Computed values

When Sc3MgPtP5 (P63mc) is calculated with r2SCAN+rVV10, the formation energy is -1.23 eV/atom.
We ran r2SCAN+U+rVV10 on CuCrF8 (Cmcm) and found that its bulk modulus is 23 GPa.
As measured, Co2B (I4/mcm) has a volume of 8.85 Å³/atom (diffraction). We ran r²SCAN on dicobalt boride (Co₂B) (P6₂22, no. 180) and found that its volume is 8.6 Å³/atom.
When Ca₄Ni₁₀H₁₃ (P4/nmm, no. 129) is calculated with r²SCAN, the volume is 9.2 Å³/atom.
We ran HSE06 on strontium carbonate (SrCO₃) (P6₃/mmc, no. 194) and found that its calculated least direct gap is 5.04 eV and its calculated band gap with spin-orbit coupling is 5.04 eV.
When YZn₂MoO₆ (Pca2₁, no. 29) is calculated with r²SCAN, the formation energy is -2.35 eV/atom.
We ran r²SCAN on Cu₄MgO₃ (P2/c, no. 13) and found that its volume is 12.0 Å³/atom.
When the (101) surface of CdZn2TeSe2 (Cc) is calculated with r2SCAN+rVV10, the surface energy is 0.47 J/m2.
We ran r²SCAN on SrMo₂O₄ (Pmmn, no. 59) (remark: the magnetic order is undecided) and found that its largest atomic moment is 0.13 μB, its magnetisation is 0.00 T, its size of the spin polarisation at Fermi level is 0.00 % and its lead of parallel spins over the best other order is -0.7 meV per magnetic atom.
We ran r2SCAN+U on Mg₃Ni₂Mn₃O₈ (C222, no. 21) and found that its density is 5.07 g/cm³ and its energy above competing phases is 33 meV/atom.
When Cs2CaTe2 (Ibam) is calculated with r²SCAN, the calculated least direct gap is 3.00 eV.
When Cu₅InTe₄ (P1, no. 1) is calculated with r2SCAN+rVV10, the volume is 23.2 Å³/atom.
We ran r2SCAN+rVV10 on ZnGa₂HfS₆ (P1, no. 1) and found that its net magnetic moment is 0.00 μB/atom.
When Sr₂YSnN₃ (P4̄m2, no. 115) is calculated with r²SCAN, the calculated band gap is 0.54 eV.
When NiZn₂Al (P2/m, no. 10) is calculated with r²SCAN, the volume is 13.1 Å³/atom.
We ran r²SCAN on Mo5N4 (Pmn21) (no spin) and found that its formation energy is -0.46 eV/atom.
When CaFe₂(CO₃)₄ (P1̄, no. 2) is calculated with r2SCAN+U, the shear modulus is 38 GPa and the Young's modulus is 96 GPa.
We ran r²SCAN on Al₇C (P3, no. 143) and found that its formation energy is -0.01 eV/atom.
When Cr₂WSe₅ (P3̄, no. 147) is calculated with r2SCAN+rVV10, the density is 6.88 g/cm³, the energy above competing phases is 75 meV/atom, the cohesive energy is 4.35 eV/atom and the states at Fermi level is 0.03 per eV per atom.
We ran r²SCAN on YRhTiO₅ (P2₁/c, no. 14) and found that its formation energy is -2.79 eV/atom.
We ran HSE06 on VO (R-3m) and found that its calculated band gap is 2.71 eV.
Experimentally, FeTe (P4/nmm) has a cohesive energy of 650 kJ/mol (heats of formation). Experimentally, FeTe (tetragonal, P4/nmm) has a density of 6.8 g/cm³ (298 K). We ran r²SCAN on iron monotelluride (FeTe) (I4̄m2, no. 119) and found that its density is 5.42 g/cm³, its energy above competing phases is 182 meV/atom and its cohesive energy is 3.42 eV/atom.
When Sr₃GaO₂ (Pmmn, no. 59) is calculated with r²SCAN, the formation energy is -2.10 eV/atom.
When Mn₂MoF₇ (C2, no. 5) is calculated with r²SCAN, the formation energy is -2.74 eV/atom.